Debye temperature: calculated and measured

Tl-2212 (Tl2Ba2CaCu2O8). Measurements give 260 K (calorimetric) and 255 K (calorimetric, low-temperature limit). Calculations give 350 K with DFT-r2SCAN, 359 K with DFT (LDA), 308 K with BLYP, 323 K with DFT-PBE, 346 K with PBE0, 344 K with DFT-PBEsol, 342 K with revTPSS and 344 K with DFT-HSE06.

Ba4Ag3Ge20 (Pm-3n). In the lab it is 323 K (type-I clathrate, calorimetric, heat capacity) and 240 K (type-I clathrate, diffraction, single-crystal XRD ADPs). Calculations give 186 K with BLYP, 229 K with DFT-PBEsol, 222 K with rev-vdW-DF2, 238 K with DFT (LDA), 225 K with PBE+D3, 248 K with r²SCAN+D3, 215 K with DFT-PBE and 244 K with DFT-r2SCAN.

CsCl-type CsAu (Pm-3m). Measurements give 72 K (CsCl type, 4.2 K, from recoil-free fraction relative to metallic Au, at 1 bar, 197Au Mössbauer spectroscopy). Calculations give 110.8 K with r²SCAN+rVV10, 94.26 K with PET-OMat-S (machine-learned potential), 109 K with DFT (LDA), 104 K with DFT-r2SCAN and 104.1 K with DFT-PBE.

ThCr2Si2-type BaRu2As2 (I4/mmm). Measurements give 271 K (ThCr2Si2-type tetragonal, ceramic, calorimetric, low-temperature heat capacity). Calculations give 281 K with DFT-r2SCAN, 269.3 K with PET-OMAD-S (machine-learned potential) and 290.3 K with DFT-PBEsol.